half-Heusler GaLiSi by PET-OMAD-S (machine-learned potential) (remark: without LO-TO splitting) => highest zone-center phonon 356 cm-1
rock-salt KF by DFT (PBEsol) (remark: without LO-TO splitting) => highest zone-center phonon 184 cm-1 [experimental value: highest zone-centre phonon 185.8 cm⁻¹]
TaPt2Al in P4/mmm by DFT (PBEsol) => volume 15.1 Å³/atom
tetragonal Zn2MgSSe2 in I-4m2 by DFT (PBE) => lowest optical phonon at the zone centre (negative if imaginary) 65.42 cm⁻¹
AlB2-type TiB2 in P6/mmm, uniaxial strain ∥ [1-100]: +2.4% by PET-MAD-S 1.6 (machine-learned potential) => lowest optical phonon at the zone centre (negative if imaginary) 463.8 cm⁻¹
tetragonal WZrN in P4/nmm by DFT (PBEsol) => lattice constant a 2.997 Å, lattice constant c 9.466 Å, density 11.29 g/cm³, mean distance to the nearest neighbour 2.189 Å
trigonal AlBPSb in P3m1, uniaxial strain ∥ [0001]: +1.6% by PBEsol+SOC => energy relative to the unstrained cell 3.182 meV/atom, uniaxial stress, positive in tension 3.294 GPa
LiI in Fm-3m by PET-OMAD-S (machine-learned potential) => bulk modulus 22 GPa [experimental value: bulk modulus 17.1 GPa (rocksalt, 293 K)]